Simulation summary

| Formula | Symmetry | Case | Functional | Remark | Mean atomic volume [Å³ per atom] | lab value |
|---|---|---|---|---|---|---|
| ordered MgS₀.₅Se₀.₅ | P4̄m2 | +0.8% [001] uniaxial strain | r2SCAN+D3(BJ) | - | 24 | - |
| H2ZrTeO6 | R-3 | - | r²SCAN | - | 9 | - |
| NbSiC₂ | P3m1 | - | PET-OMat-S (machine-learned potential) | - | 12 | - |
| ordered Cd₀.₅Hg₀.₅Se | P3m1 | +1.2% [11̄00] uniaxial strain | optB88-vdW | - | 31 | - |
| PbSiC₂ | R3m | biaxial ε_∥ = -1%, (0001) plane | CHGNet 0.3.0+D3(BJ) (machine-learned potential) | - | 14 | - |
| bcc niobium | - | - | GGA-PBEsol | - | 18 | volume 18.07 Å³/atom (diffraction) |
| FePd | Pm-3m | - | EAM (force field) | not the ground state | 13 | - |
| ZrNb3 | P2/m | - | GGA-PBEsol | - | 18 | - |
| CuGaSeTe | P6̄m2 | - | PBE+D3(BJ) | - | 25 | - |
| In₄GaP₂Sb₃ | R3m | - | GGA-PBE | - | 31 | - |
| Ba2LaAg3O7 | Pmmm | - | GGA-PBEsol | - | 15 | - |
| Mg7PbSe6Te2 | Amm2 | +2.4% uniaxial strain along [001] | GGA-PBEsol | - | 29 | - |
| zinc-blende ZnSe | F-43m | - | GGA-PBE | - | 24 | volume 22.55 Å³/atom (diffraction) |
| β-indium monoselenide | P6₃/mmc | - | PBE+D3(BJ) | - | 30 | - |
| Au₃Ag₂In₂Sb₃ | C2/m | - | GGA-PBE | - | 25 | - |
| SrPbSn₂O₆ | P4/mmm | - | r²SCAN | - | 14 | - |
| CdMg₃S₂Se₂ | Cmm2 | biaxial ε_∥ = +1.5%, (001) plane | PET-OMAD-S (machine-learned potential) | - | 25 | - |
| B2 ScCu | Pm3̄m | - | rev-vdW-DF2 | - | 17 | volume 17.26 Å³/atom (diffraction) |
| TiW4 | Fmmm | -0.8% biaxial strain in the (001) plane | PET-OMat-S (machine-learned potential) | - | 16 | - |
| TaTiRu2 | P4/mmm | - | GGA-PBEsol | - | 15 | - |
| Ru₂RhCoAl₄ | P4/mmm | - | GGA-PBE | - | 13 | - |
| ordered SnS₀.₇₅Se₁.₂₅ | Cm | biaxial ε_∥ = -4.5%, (010) plane | rev-vdW-DF2 | - | 23 | - |
| Pt₂NCl | P4̄m2 | - | optB88-vdW | - | 16 | - |
| CuCo₂Ge₂ | Pmma | biaxial ε_∥ = -0.8%, (100) plane | MACE-MPA-0 (machine-learned potential) | - | 13 | - |
| Ga₂Al₃P₂As₃ | Imm2 | - | GFN1-xTB (tight binding) | - | 22 | - |
| Hf₄AlN₃ | P6₃/mmc | - | GGA-PBE | - | 14 | - |
| lonsdaleite silicon | - | - | spline MEAM (force field) | - | 20 | Si (Fd-3m): volume 20.02 Å³/atom (298 K, diffraction) |
| CuAl | Pm3̄m | - | GGA-PBE | - | 13 | CuAl (C2/m): volume 14.03 Å³/atom (diffraction) |
| HfPtSe₄ | P2/m | - | PET-OMat-S+D3(BJ) (machine-learned potential) | - | 23 | - |
| 3R-WS2 | R3m | at 1.5 GPa | LDA | - | 17 | WS2 (R3m) at ambient pressure: volume 17.74 Å³/atom (diffraction) |
| ordered Al₀.₇₅In₀.₂₅P | Amm2 | +2.25% [100] uniaxial strain | PET-OMat-S (machine-learned potential) | - | 22 | - |
| aluminum tantalate | I4₁/amd | - | PET-OMAD-S (machine-learned potential) | - | 11 | AlTaO4 (C2/m): volume 11.73 Å³/atom (diffraction) |